First-principles data

Compound  Space group  System  lab value  Functional  Remark  Result
CdGeO3 ilmenite  R-3  Sb substituting for Cd, 12.5% Sb  -  DFT (r2SCAN)  -  calculated widest gap near the Fermi level 1.789 eV; calculated gap between filled and empty levels 0.000 eV
TiMoRe2  Fm-3m  (110) surface, 4.4 Å film  -  DFT-PBEsol  doubtful: it includes the strain energy of another functional's geometry  surface energy 3.28 J/m²
palladium diselenide (PdSe₂)  Pa3̄  -  PdSe2 (Pbca): volume = 21.20 Å³/atom (diffraction)  DFT-PBE  -  volume 20.5 Å³ per atom
hexagonal WSi2  P6422  -  -  PBE0  -  calculated smallest direct gap 1.756 eV
orthorhombic PtSi  Pnma  (010) surface, 5.5 Å film  PtSi (Pnma): work function = 5.4 eV (approximate mid-value of reported values)  r2SCAN+SOC  -  work function 4.89 eV
Co₂PtNiSi₄  Pm  -  -  DFT-PBEsol  -  volume 12.4 Å³ per atom
ordered In₀.₂₅Ga₀.₇₅Se₀.₇₅S₀.₂₅  P3m1  neutral S on the Ga site (next to 1 Ga and 3 Se), simulation box of 32 atoms  -  PBE+D3(BJ)  -  mean outward shift of the defect site's first shell of neighbours 0.187 Å; largest shift of a host atom 0.469 Å
4H-elemental silver  P6₃/mmc  -  -  DFT (r2SCAN)  -  density of states within about 0.2 eV of the Fermi level 0.261 states/eV per atom; mean Fermi velocity 14.40 10⁵ m/s